{"compound": "LaPt2Mg2", "space_group": "P4/mmm", "method": "HSE06", "mean density of states in a window of roughly ±0.2 eV centred on EF [states/eV per atom]": 0.424}
{"compound": "CuAl", "space_group": "Pnma", "method": "r2SCAN-L", "remark": "doubtful", "mean density of states in a window of roughly ±0.2 eV centred on EF [states/eV per atom]": 0.279}
{"compound": "Cs2KI3", "space_group": "P-3m1, #164", "method": "r2SCAN", "formation energy [eV/atom]": -1.86}
{"compound": "KInS2", "space_group": "P3m1, #156", "method": "r2SCAN", "atomic volume [Å3/atom]": 26.3, "expt.": "KInS2 (C2/c): volume = 27.91 Å³/atom (diffraction)"}
{"compound": "Pb2ZnSnTe4", "space_group": "R-3m", "method": "PBEsol", "stiffness matrix element C33 [GPa]": 69.98, "stiffness matrix element C44 [GPa]": 20.02, "polycrystalline Poisson's ratio ν (Hill average)": 0.372, "longitudinal wave speed cL in a polycrystal [km/s]": 2.948, "polycrystalline shear wave velocity [km/s]": 1.330, "elastic Debye temperature θD [K]": 143.8}
{"compound": "K2MgH4", "space_group": "I4/mmm, #139", "method": "HSE06", "remark": "without LO-TO splitting", "maximum zone-center phonon frequency (no LO-TO splitting) [1/cm]": 1174}
{"compound": "TaWPd6", "space_group": "Cmmm, #65", "method": "HSE06", "formation energy [eV/atom]": -0.35}
{"compound": "ordered LaAuSb0.5P0.5", "space_group": "P3m1, #156", "method": "AM05", "computed energy band gap [eV]": 0.00}
{"compound": "AlP", "space_group": "P42/mnm", "system": "+1.5% biaxial strain in the (100) plane, other dimensions held", "method": "LDA", "computed Eg^dir [eV]": 1.615, "expt.": "unstrained AlP (cubic, F-43m): smallest direct gap = 3.6 eV (4.2 K, at Γ point)"}
{"compound": "boron phosphide", "space_group": "P-6m2, #187", "system": "-2% uniaxial strain along [1-100]", "method": "r2SCAN+rVV10", "mean strain normal to the load axis [%]": 0.245}
{"compound": "HfReSn2S8", "space_group": "C2/m, #12", "method": "GAM", "formation energy [eV/atom]": -0.31}
{"compound": "ordered WSi0.25Ge1.75", "space_group": "Imm2, #44", "method": "PBEsol", "longitudinal wave speed cL in a polycrystal [km/s]": 5.780, "polycrystalline shear wave velocity [km/s]": 3.571, "elastic Debye temperature θD [K]": 478.5}